Simulation summary

silver indium selenide (AgInSe2) (space group P4_2/m); HSE06; average volume per atom 38.4 Å³/atom [observed: AgInSe2 (I-42d): volume = 27.27 Å³/atom (diffraction)]
La2Ni4ZnGa3 (space group P-4m2); r2SCAN; lattice parameter along the a axis 4.227 Å; c lattice constant 9.666 Å; crystal density 7.568 g/cm³; mean nearest-neighbor separation 2.573 Å; d_min(Zn–first shell) 2.458 Å; longest Zn bond length in the first coordination shell 2.458 Å
silica (SiO2) (space group C2/m); SOGGA; transverse wave speed c_T in a polycrystalline solid 6.144 km s⁻¹; elastic Debye temperature θ_D 1005 K [observed: SiO2 (amorphous, fused quartz): transverse speed of sound = 3764 m/s; SiO2 (hexagonal): Debye temperature = 602 K (from elastic constants)]
ordered HfTe0.25Se0.75 (space group C2), (010) in-plane biaxial strain of +1.6%; r2SCAN; lattice parameter along the a axis 5.185 Å; cell length b 12.33 Å; c lattice constant 5.183 Å; crystal density 10.81 g/cm³; mean nearest-neighbor separation 2.741 Å; d_min(Se–first shell) 2.717 Å
Ga4Al4Sb5As3 (space group P3m1); r2SCAN; lattice parameter along the a axis 4.214 Å; c lattice constant 27.80 Å; crystal density 4.739 g/cm³; mean nearest-neighbor separation 2.559 Å; d_min(As–first shell) 2.470 Å; longest As bond length in the first coordination shell 2.548 Å
AsSb2Te4 (space group R-3m); rVV10; DOS near E_F (about ±0.2 eV) 0.569 states/eV per atom
Y4GeSe3 (space group P2/c); r2SCAN; enthalpy of formation -1.89 eV/atom
CoNi5Cu4 (space group P4/mmm), under uniaxial strain of -2.4% in the [100] direction; PBEsol; average volume per atom 10.6 Å³/atom
BF2 (space group P21/c); HSE06; computed band gap E_g 6.78 eV
ZnHg2S3 (space group Cc); PBEsol; E_onset (α = 10 μm⁻¹) 1.962 eV; reflectivity at 589 nm 28.56 %; RI at 589 nm 3.185; optical extinction coefficient at a wavelength of 589 nm 0.565; RI at 193 nm 2.138; optical extinction coefficient at a wavelength of 193 nm 1.656
Zr5VC6 (space group C2/m); SevenNet-0 (machine-learned potential); average volume per atom 12.6 Å³/atom
pyrochlore Lu2Pt2O7, (111) in-plane biaxial strain of -2.4%; HSE06; computed band gap E_g 3.26 eV